crystal & space group & system & method & result & experiment \\
\hline
Cu₁₆Mg₇CrSn₈Te₃₂ & I222 & - & r²SCAN+rVV10 & ρ_calc 5.53 g/cc; energy above the lowest-energy combination of other phases 42 meV/atom; cohesive energy 3.30 eV/atom & - \\
calcium pyrovanadate & P1̄ & (1 0 0) surface & DFT-r2SCAN & specific surface energy 0.53 J/m^2 & - \\
CrB-type zirconium monosilicide & - & (1 1 1) surface, sites: 1 & RPA, on RPBE's structures & ΔE_H* (RPA) -0.24 eV & - \\
NaHgAsO₄ & Cmcm & - & DFT-r2SCAN & ρ_calc 6.11 g/cc; energy above the lowest-energy combination of other phases 34 meV/atom; cohesive energy 3.55 eV/atom & - \\
AgCd₂InSe₄ & I4̄2m & - & DD-r²SCANH with spin-orbit coupling & calculated bandgap energy 1.35 eV & - \\
wolframite-type magnesium molybdate & - & - & DFT-HSE06 & calculated min. direct gap 4.10 eV; ρ_calc 4.70 g/cc; energy above the lowest-energy combination of other phases 40 meV/atom & MgMoO4 (C2/m): optical gap = 4.97 eV (the energy at which the edge's Urbach tails converge, from 100 to 500 K, by optical absorption, on a single crystal) \\
RhSbAs & P2₁/c & - & DFT-r2SCAN & formation energy from the elements -0.56 eV/atom & - \\
neodymium(III) arsenate & I4₁/a & - & DFT-r2SCAN & ρ_calc 6.16 g/cc; energy above the lowest-energy combination of other phases -187 meV/atom & - \\
PbCdTe2 & R-3m & - & r²SCAN+rVV10 & formation energy from the elements -0.44 eV/atom & - \\
Ta₆Ga₅ & P6₃/mmc & (101̄1) surface & DFT-r2SCAN & specific surface energy 2.14 J/m^2 & - \\
HfZr₂Fe₉ & R3̄m & - & DFT-r2SCAN & elongation of the equilibrium crystal shape 1; flatness of the equilibrium crystal shape 1.02; area fraction of the dominant facet family in the Wulff shape 24 %; weighted surface energy of the Wulff shape 2.38 J/m^2; formation energy E_f of 5 nm NPs 0.127 eV/atom; equilibrium morphology sphericity 0.98 & - \\
In₂Te₂Se & Cc & - & a fit to the RPA's screening (on r²SCAN's bands) & range-separation parameter of the model dielectric function 1.14 Å⁻¹ & - \\
Li₂In₂SiS₆ & Cc & - & derived from HSE06, and from the study of self-trapping (r²SCAN+rVV10, with the carrier's self-interaction removed), with any spin-orbit correction & calculated energy gap, corrected for any spin-orbit coupling, minus the depth of the self-trapped hole (STH) state measured from the VBM 1.95 eV & - \\
La₂GaN₃ & C2/c & face: (1 0 -1) & a search for surface states (r²SCAN) & calculated combined extension of occupied and unoccupied surface states into the gap 0.07 eV; calculated extent of occupied surface states into the band gap 0.00 eV; calculated intrusion of empty surface bands into the bulk gap 0.07 eV & - \\
Ag₂MgSiS₄ & I4̄2m & - & derived from a search for surface states (r²SCAN+rVV10) & bulk bandgap retention at the surface with a semilocal functional 100 % & - \\
Sr3Ga3SbSi2O14 & P321 & - & DFT-r2SCAN & shear elastic modulus 50 GPa; Young's modulus 131 GPa & - \\